First-principles data

Q: What does GGA-PBEsol give for HgAlGaSe₄ (space group I4̄, no. 82)?
A: The computed smallest direct gap is 1.310 eV.

Task: estimate the GGA-PBEsol result for GaAl2As3 (space group I-4m2) (+2% biaxial strain in the (001) plane, other dimensions held).
Answer: computed smallest direct gap 0.732 eV

Task: estimate the GW (G0W0 from PBE) result for TiGe (space group F4̄3m, no. 216) (remark: doubtful: the step to a band edge, which was taken from another method's bands, may not hold here).
Answer: computed smallest direct gap 0.521 eV

Task: estimate the HSE06@PBE result for MoSSe (space group P3̄m1, no. 164).
Answer: computed smallest direct gap 2.108 eV

Task: estimate the HSE result for In₂GaP₃ (space group P3m1, no. 156).
Answer: computed smallest direct gap 1.431 eV

Task: estimate the GGA-PBE result for LaBiFe₂O₆ (space group R3, no. 146).
Answer: computed smallest direct gap 0.854 eV
In the lab, LaBiFe2O6 (orthorhombic perovskite, Pnma) shows a band gap of 2.17 eV (ceramic, UV-Vis-NIR diffuse reflectance).

Task: estimate the GGA-PBE result for Ga₃PAs₂ (space group P3m1, no. 156).
Answer: computed smallest direct gap 0.516 eV

Task: estimate the GGA-PBE result for HfZrS₄ (space group P2₁/m, no. 11).
Answer: computed smallest direct gap 1.181 eV

Task: estimate the GGA-PBEsol result for GeSiO₄ (space group Pc, no. 7) (+1% axial strain in the [010] direction).
Answer: computed smallest direct gap 4.276 eV

Q: What does HSE06@PBE give for WMoO6 (space group Pmm2)?
A: The computed smallest direct gap is 2.386 eV.

Q: What does GW (G0W0 from PBE) give for Li2O (space group Fm-3m)?
A: The computed smallest direct gap is 7.595 eV.

Q: What does DFT-LDA give for MgCd₂Zn₃O₆ (space group P3m1, no. 156) (under biaxial strain of +1% in the (0001) plane)?
A: The computed smallest direct gap is 0.215 eV.

Q: What does GW (G0W0 from PBE) give for SnGeO₂ (space group Cm, no. 8)?
A: The computed smallest direct gap is 2.680 eV.

Task: estimate the HSE06@PBE result for HgCd₄Te₅ (space group I4̄, no. 82).
Answer: computed smallest direct gap 1.029 eV
In experiments on HgCd4Te5 (alloy, F-43m), the band gap is 1.05 eV (300 K, optical transmission).

Q: What does HSE06@PBE give for Hg₆Si₂O₇ (space group C2/m, no. 12) (-0.8% axial strain in the [100] direction)?
A: The computed smallest direct gap is 2.562 eV.

Task: estimate the GGA-PBEsol result for Sc2TaBiO8 (space group I-4) (on the lattice of Sc2TaNbO8).
Answer: computed smallest direct gap 1.702 eV

Q: What does HSE06@PBE give for SnSi₄C₅ (space group P3m1, no. 156) (biaxially strained by +1.5% in the (0001) plane, cell otherwise fixed)?
A: The computed smallest direct gap is 3.457 eV.

Task: estimate the r²SCAN result for Zr₂SiGeO₈ (space group I4̄, no. 82).
Answer: computed smallest direct gap 4.869 eV

Q: What does LAK give for a two-dimensional (2D) nanosheet of Zr₂SnPtS₈?
A: The computed smallest direct gap is 1.635 eV.

Task: estimate the HSE06@PBE result for In₂GaAl₂P₅ (space group Cm, no. 8).
Answer: computed smallest direct gap 2.243 eV

Q: What does GGA-PBE give for ScAlO₃ perovskite (space group Pnma, no. 62) (under biaxial strain of -2.4% in the (001) plane)?
A: The computed smallest direct gap is 4.718 eV.

Task: estimate the HSE result for ZnCl₂ (space group R3̄m, no. 166).
Answer: computed smallest direct gap 5.873 eV

Q: What does PBE+D3(BJ) give for PtMoTeO₈ (space group P3m1, no. 156) (in the ZrMoTeO₈ lattice)?
A: The computed smallest direct gap is 1.050 eV.

Task: estimate the PBE0 result for Sr₂HfSnO₆ (space group I4/m, no. 87) (in the Sr₂TiSnO₆ lattice).
Answer: computed smallest direct gap 7.365 eV

Task: estimate the HSE06@PBE result for zinc blende GaN (space group F4̄3m, no. 216) (under biaxial strain of +2.4% in the (001) plane).
Answer: computed smallest direct gap 2.712 eV
When unstrained GaN (cubic, F-43m) is measured, the band gap is 3.3 eV.

Q: What does GW (G0W0 from PBE) give for Sn₃SiO₈ (space group C2/m, no. 12)?
A: The computed smallest direct gap is 3.095 eV.

Task: estimate the mBJ result for Na₃LiS₄ (space group P3̄m1, no. 164) (under biaxial strain of +1.2% in the (0001) plane).
Answer: computed smallest direct gap 2.649 eV

Task: estimate the revPBE+D3(BJ) result for SrCu₂O₂ (space group I4₁/amd, no. 141) (under biaxial strain of +1.6% in the (001) plane).
Answer: computed smallest direct gap 1.820 eV
Measurements on unstrained SrCu2O2 (I41/amd) find a band gap of 3.3 eV.

Task: estimate the GGA-PBE result for In₂GaAlO₆ (space group R3, no. 146) (in the Sc₂GaAlO₆ lattice).
Answer: computed smallest direct gap 2.380 eV

Task: estimate the GGA-PBEsol result for wolframite-type ScNbO₄ (space group P2/c, no. 13) (in the YNbO₄ lattice).
Answer: computed smallest direct gap 3.065 eV
Measurements on unstrained ScNbO4 (monoclinic wolframite-type, P2/c) find a band gap of 4.8 eV (powder, UV-vis diffuse reflectance).

Q: What does LAK give for Ca₃AsSb (space group Pmm2, no. 25) (biaxially strained by +2% in the (001) plane, cell otherwise fixed)?
A: The computed smallest direct gap is 1.354 eV.

Q: What does PBE0@PBE give for WMo₃Se₈ (space group P6̄m2, no. 187) (under biaxial strain of +1.5% in the (0001) plane)?
A: The computed smallest direct gap is 2.450 eV.